Simulation summary

Crystal; Symmetry; System; measured; Theory; Remark; Result
AgMn2SbTe4; I-42m; on the lattice of AgCu2SbTe4; -; LDA; -; "density of electronic states g(E) within roughly 0.2 eV on either side of the Fermi level 0.736 states/eV per atom; spin polarisation near the Fermi level -39.32 %; largest atomic spin magnetic moment 4.145 μB"
Al4Pd5Mg; P4/mmm, No. 123; -3% biaxial strain in (100), no Poisson relaxation; -; SCAN; -; density of electronic states g(E) within roughly 0.2 eV on either side of the Fermi level 0.314 states/eV per atom
TiOCl (titanium(III) oxychloride); Pmmn, No. 59; -2.25% [010] uniaxial strain, lateral dimensions fixed; -; rev-vdW-DF2; doubtful: the average over energy may be far from the value at the Fermi level itself, and can even change the other way; density of electronic states g(E) within roughly 0.2 eV on either side of the Fermi level 0.502 states/eV per atom
CuBaTe2; P4/nmm, No. 129; (001) biaxial strain, ε = +1%; -; r²SCAN; -; "density of electronic states g(E) within roughly 0.2 eV on either side of the Fermi level 0.251 states/eV per atom; E_strained − E_unstrained 1.770 meV per atom; average in-plane normal stress (+ tensile, − compressive) 0.830 GPa"
NiPdSi; P4/nmm, No. 129; -; -; PBEsol; -; "density of electronic states g(E) within roughly 0.2 eV on either side of the Fermi level 0.136 states/eV per atom; polycrystalline shear modulus in the Voigt-Reuss-Hill approximation 77.51 GPa; VRH Young's modulus 206.9 GPa; elastic stiffness coefficient c11 262.7 GPa; elastic stiffness coefficient c12 186.6 GPa; elastic stiffness coefficient c13 154.6 GPa"
GaCo3; Pm-3m, No. 221; (001) biaxial strain, ε = -1%; -; PBEsol; -; "density of electronic states g(E) within roughly 0.2 eV on either side of the Fermi level 1.599 states/eV per atom; average vF 1.491 10⁵ m/s; spin polarisation near the Fermi level -82.79 %; largest atomic spin magnetic moment 1.364 μB; magnetocrystalline anisotropy energy (MAE, easy axis positive) 0.002 meV per atom; magnetocrystalline anisotropy energy density (positive for an easy axis) 0.035 MJ/m³"
SnNiCu4; C2, No. 5; -; -; HSE12s; -; density of electronic states g(E) within roughly 0.2 eV on either side of the Fermi level 0.230 states/eV per atom
Au3Pt2; R-3m, No. 166; 2 GPa; -; WC; -; density of electronic states g(E) within roughly 0.2 eV on either side of the Fermi level 0.461 states/eV per atom
Mn3NbHf2; R-3m, No. 166; -; -; r2SCAN+SOC; -; "density of electronic states g(E) within roughly 0.2 eV on either side of the Fermi level 0.666 states/eV per atom; largest atomic spin magnetic moment 2.425 μB; maximum absolute local orbital moment 0.048 μB"
Co6NiGe; P-6m2, No. 187; (0001) biaxial strain, ε = -1.5%; -; LDA; -; "density of electronic states g(E) within roughly 0.2 eV on either side of the Fermi level 1.346 states/eV per atom; spin polarisation near the Fermi level -60.49 %; largest atomic spin magnetic moment 1.333 μB"
Sn2Al2Co; C2/m, No. 12; -; -; mBEEF; -; density of electronic states g(E) within roughly 0.2 eV on either side of the Fermi level 0.395 states/eV per atom
PdCo2Ni; P3m1, No. 156; -; -; PBEsol; -; "density of electronic states g(E) within roughly 0.2 eV on either side of the Fermi level 0.937 states/eV per atom; average vF 3.361 10⁵ m/s; spin polarisation near the Fermi level -61.14 %; largest atomic spin magnetic moment 1.720 μB; orbital magnetic moment μL of the most magnetic species 0.083 μB; polycrystalline shear modulus in the Voigt-Reuss-Hill approximation 95.92 GPa"
Sn6AuCu3; R-3m, No. 166; uniaxial [0001] strain of -1%; -; r²SCAN; -; "density of electronic states g(E) within roughly 0.2 eV on either side of the Fermi level 0.382 states/eV per atom; E_strained − E_unstrained 0.560 meV per atom; σ_uniaxial (tensile > 0) -0.851 GPa"
TiV4C5; R-3m, No. 166; 3 GPa; -; LDA; -; density of electronic states g(E) within roughly 0.2 eV on either side of the Fermi level 0.427 states/eV per atom
cubic titanium monocarbide; -; -; shear modulus 187 GPa (single-crystal shear modulus on the glide plane), Young's modulus 451 GPa (NaCl type, 298 K), C11 500 GPa (cubic, single crystal, 298 K), C12 113 GPa, C44 175 GPa; PBEsol; -; "density of electronic states g(E) within roughly 0.2 eV on either side of the Fermi level 0.149 states/eV per atom; polycrystalline shear modulus in the Voigt-Reuss-Hill approximation 190.2 GPa; VRH Young's modulus 461.1 GPa; elastic stiffness coefficient c11 556.4 GPa; elastic stiffness coefficient c12 121.8 GPa; elastic stiffness coefficient c44 174.1 GPa"
PuRh3; Pm-3m; +2% biaxial strain in the (110) plane; -; LAK; -; "density of electronic states g(E) within roughly 0.2 eV on either side of the Fermi level 4.210 states/eV per atom; average vF 1.047 10⁵ m/s"
PtCo3Al4; P4/mmm; -; -; PBEsol; -; density of electronic states g(E) within roughly 0.2 eV on either side of the Fermi level 0.338 states/eV per atom
GaCuPt2; P4/mmm, No. 123; -; -; HSE06; -; density of electronic states g(E) within roughly 0.2 eV on either side of the Fermi level 0.168 states/eV per atom
Li4PbP2; Cmmm, No. 65; -; -; LDA; -; density of electronic states g(E) within roughly 0.2 eV on either side of the Fermi level 0.363 states/eV per atom
PtFeSe; P-3m1, No. 164; -; -; LDA (VWN); -; "density of electronic states g(E) within roughly 0.2 eV on either side of the Fermi level 0.767 states/eV per atom; spin polarisation near the Fermi level 14.04 %; largest atomic spin magnetic moment 2.190 μB"
Zr2LaCd3; P4/mmm, No. 123; in the Mg3LaZr2 lattice; -; r2SCAN+rVV10; -; density of electronic states g(E) within roughly 0.2 eV on either side of the Fermi level 0.960 states/eV per atom
AlCo3Mo2; P4/mmm, No. 123; -; -; PBEsol; -; "density of electronic states g(E) within roughly 0.2 eV on either side of the Fermi level 0.533 states/eV per atom; energy relative to the Cmmm phase -82.97 meV per atom"
Y4SeO2; R-3m, No. 166; (11-20) biaxial strain, ε = +1%; -; PBEsol; -; "density of electronic states g(E) within roughly 0.2 eV on either side of the Fermi level 0.541 states/eV per atom; E_strained − E_unstrained 2.216 meV per atom; average in-plane normal stress (+ tensile, − compressive) 1.859 GPa"
NiFeCe2N; P4/mmm, No. 123; -; -; rMS-RPBEl; -; density of electronic states g(E) within roughly 0.2 eV on either side of the Fermi level 1.817 states/eV per atom
Ir2CuAl4; R-3m; +1% biaxial strain in the (0001) plane; -; rMS-RPBEl; -; density of electronic states g(E) within roughly 0.2 eV on either side of the Fermi level 0.244 states/eV per atom
Pt2Cr2TiTa3; I4mm, No. 107; in the Ta3TiMo2Pt2 lattice; -; LDA; -; density of electronic states g(E) within roughly 0.2 eV on either side of the Fermi level 0.898 states/eV per atom
RhCo5; P-62m; -; -; r2SCAN+rVV10; -; "density of electronic states g(E) within roughly 0.2 eV on either side of the Fermi level 0.739 states/eV per atom; spin polarisation near the Fermi level -70.46 %; largest atomic spin magnetic moment 1.932 μB"
Tl2Ni3SeS; R3m, No. 160; -; -; r²SCAN; -; "density of electronic states g(E) within roughly 0.2 eV on either side of the Fermi level 0.658 states/eV per atom; polycrystalline shear modulus in the Voigt-Reuss-Hill approximation 23.56 GPa; VRH Young's modulus 62.80 GPa; elastic stiffness coefficient c11 97.68 GPa; elastic stiffness coefficient c12 61.78 GPa; elastic stiffness coefficient c13 40.38 GPa"
Sc3AuGa3Ge2; P-62m; on the lattice of Sc3NiGa3Ge2; -; r2SCAN+rVV10; -; density of electronic states g(E) within roughly 0.2 eV on either side of the Fermi level 0.506 states/eV per atom
CoNiSi2; P21; -; -; r²SCAN; doubtful: the average over energy may be far from the value at the Fermi level itself, and can even change the other way; density of electronic states g(E) within roughly 0.2 eV on either side of the Fermi level 0.388 states/eV per atom
Ga2CdAu2La; P-3m1, No. 164; uniaxial [0001] strain of +3%; -; SCAN; -; density of electronic states g(E) within roughly 0.2 eV on either side of the Fermi level 0.463 states/eV per atom
CuIr3Cr2; P4/mmm, No. 123; -; -; PBEsol; -; density of electronic states g(E) within roughly 0.2 eV on either side of the Fermi level 0.910 states/eV per atom